Crystal; Symmetry; System; Theory; Remark; Result; experiment
CaCu2O4; Pmna; -; r2SCAN meta-GGA; -; cell volume per atom 12.2 Å3/atom; -
monoclinic ordered Mg₀.₂₅Hg₀.₂₅Cd₀.₅Te; Cm; -; evGW0@r2SCAN; -; calculated band gap 1.52 eV; -
rhombohedral ordered Ba₀.₅Ca₀.₅F; R-3m; -; DFT (PBEsol); without LO-TO splitting; highest-frequency Γ mode without LO–TO splitting 310 cm-1; -
tetragonal dinickel boride (Ni₂B); I4/mcm; at 6 GPa; MS-PBEl; -; cell volume per atom 8.4 Å3/atom; Ni2B (I4/mcm) at ambient pressure: volume = 8.82 Å³/atom (diffraction)
alpha-cristobalite germanium dioxide; P4₁2₁2; uniaxial [100] strain of +0.75%; DFT (PBEsol); -; static k value 5.7; unstrained GeO2 (phase not stated): static permittivity = 7.44 (in the basal plane, 298 K, infrared)
tetragonal YAuZnAl₂; I4mm; -; PET-MAD-S 1.6 (machine-learned potential); -; "Hill-averaged shear modulus GH 39.18 GPa; isotropic Young's modulus in the Voigt–Reuss–Hill (VRH) scheme 102.9 GPa; stiffness matrix element C11 137.9 GPa; stiffness matrix element C12 47.50 GPa; stiffness matrix element C13 82.30 GPa; stiffness matrix element C33 135.7 GPa"; -
SrSc2Se4; Fd-3m; -; r2SCAN meta-GGA; -; static k value 16.2; -
tetragonal Ti₃MoSi₂; P4/mmm; -; HISS; -; density of states N(E) averaged over approximately EF ± 0.2 eV 0.314 states/eV per atom; -
trigonal SrIr₂O₆; P-31m; strained +1.8% in shear between [11-20] and [1-100]; DFT (PBEsol); -; net magnetization 0.03 Bohr magnetons per atom; -
orthorhombic Ti₃NbCN₃; Pmm2; -; HSE06 hybrid DFT; -; calculated band gap 0.00 eV; -
zircon-type lutetium phosphate; -; at 8 GPa; PBEsol+D3(BJ); -; cell volume per atom 10.8 Å3/atom; LuPO4 (I41/amd) at ambient pressure: volume = 11.44 Å³/atom (298 K, diffraction)
MgYCuZn; F-43m; -; r2SCAN meta-GGA; -; "theoretical density 5.348 g cm⁻³; average nearest-neighbor distance 2.901 Å; cell length a 6.700 Å; mean bond length between the Y site and its 8 nearest neighbours 2.901 Å"; -
monoclinic CaThBr₆; C2/m; -; r2SCAN+D3(BJ); -; "theoretical density 4.376 g cm⁻³; average nearest-neighbor distance 2.846 Å; cell length a 7.109 Å; cell length b 11.81 Å; c lattice constant 7.100 Å; conventional-cell β 107.0 °"; -
rhombohedral ScNbP₂; R3m; -; DFT (PBEsol); -; cell volume per atom 16.8 Å3/atom; -
trigonal Cd₃Zn₃S₂Te₄; P3m1; strained +1.12% in shear between [1-100] and [0001]; DFT (PBEsol); -; lowest zone-centre optic mode frequency (negative when imaginary) 20.02 cm-1; -
NiAg5; Cmmm; +1.5% biaxial strain in the (001) plane; r2SCAN meta-GGA; -; "cell length a 4.115 Å; cell length b 12.12 Å; c lattice constant 3.900 Å; theoretical density 10.22 g cm⁻³; average nearest-neighbor distance 2.763 Å; shortest bond length from Ag to its first coordination sphere 2.746 Å"; -